DFT results

rhombohedral perovskite barium cerate by HSE -> computed least direct gap 4.13 eV; vs measured: BaCeO3 (Pnma): band gap = 4.1 eV (optical absorption)
KNaBi4V2O12 (#1) by r²SCAN+rVV10 -> bulk modulus 43 GPa
Fe4CoSiB2 (I4/mcm) by r²SCAN -> bulk modulus 208 GPa
VCoP2 (P-3m1) by r²SCAN -> shear modulus 92 GPa, Young's modulus 226 GPa
BaMn4N3 (#123) by r²SCAN -> volume 13.3 Å³/atom
SrFeSi2O6 (#193) by r²SCAN+U -> density 4.21 g/cm³, energy above competing phases 218 meV/atom
Rb2ZnSb2Te5 (#12) by HSEsol -> net moment 0.00 μB/atom
ZrNb2MnFe4 (#160) by r²SCAN -> energy of formation -0.04 eV/atom
Pb2CuSi2O7Cl (#100) by HSE -> computed band gap 1.36 eV
Co4Rh5Pt (P-3m1) by r²SCAN -> shear modulus 128 GPa, Young's modulus 329 GPa
Co3FeF12 (#2) by r²SCAN+U -> shear modulus 30 GPa, Young's modulus 71 GPa
Mn2Zn3Sb4 (Pm) by r²SCAN+rVV10 -> volume 22.6 Å³/atom